Simulation summary

[PET-OMat-S (machine-learned potential)] chalcostibite CuSbS2, under an applied pressure of 2 GPa: volume per atom = 20 Å3/atom; vs expt.: CuSbS2 (Pnma) at ambient pressure: volume = 20.70 Å³/atom (diffraction)
[r²SCAN+rVV10] B4P3N (space group Imm2), +3% biaxial strain in the (010) plane: elastic strain energy = 45.68 meV atom⁻¹, average in-plane stress (tensile positive) = 15.41 GPa
[BLYP+D3(BJ)] Mg2 Se1 Te1 (space group P3m1), biaxially strained by -0.5% in the (0001) plane: elastic strain energy = 0.372 meV atom⁻¹, average in-plane stress (tensile positive) = -0.407 GPa
[LDA] Cd2 Mg2 S1 Se3 (space group P3m1): calculated minimum direct energy gap = 1.184 eV
[r2SCAN] Ti3Ru (space group Immm), +2% biaxial strain in the (001) plane (remark: without LO-TO splitting): highest optical phonon frequency at Γ = 274 cm^-1
[SCAN+rVV10] As2 Ga3 S3 Sb1 Zn3 (space group Cm) (remark: doubtful: it includes the strain energy of another functional's geometry): mixing enthalpy with respect to R3m ZnGaAsS and R3m ZnGaSbS = 3.452 meV atom⁻¹
[MACE-MPA-0+D3(BJ) (machine-learned potential)] Al3 As3 Ga2 Sb2 (space group Imm2), biaxially strained by -1.5% in the (001) plane: volume per atom = 25 Å3/atom
[SOGGA] Cu5 Mo1 Nb1 Ti1 (space group P4/mmm): volume per atom = 13 Å3/atom
[PBEsol] S1 Se1 Te2 Zn4 (space group I-42m): θ_D from the mean sound velocity = 257.4 K
[PBEsol] Li4 Pd1 Yb1 (space group F-43m): calculated E_gap = 0.0 eV
[r²SCAN+rVV10] Ga4 Ge4 S1 Te3 (space group Pm): formation energy from the elements = -0.3 eV/atom
[SCAN+rVV10] Ca2 O1 Sn1 Sr1 (space group P4/mmm): volume per atom = 24 Å3/atom
[HSE06] Na2 Sb2 Th1 (space group P-3m1): calculated minimum direct energy gap = 1.600 eV
[HSE06] CsCd4P2As (space group P4/mmm): formation energy from the elements = -0.3 eV/atom
[PBEsol] Ag2CuSbTe4 (space group I-42m), +2% uniaxial strain along [100], other dimensions held: electronic DOS in a window of about ±0.2 eV centered on the Fermi energy = 0.464 states/eV per atom, elastic strain energy = 2.311 meV atom⁻¹, uniaxial stress (+ tensile, − compressive) = 1.191 GPa
[optB88-vdW] Ir2 Rh1 V1 (space group P4/mmm), under biaxial strain of +2% in the (110) plane, other dimensions fixed: calculated E_gap = 0.0 eV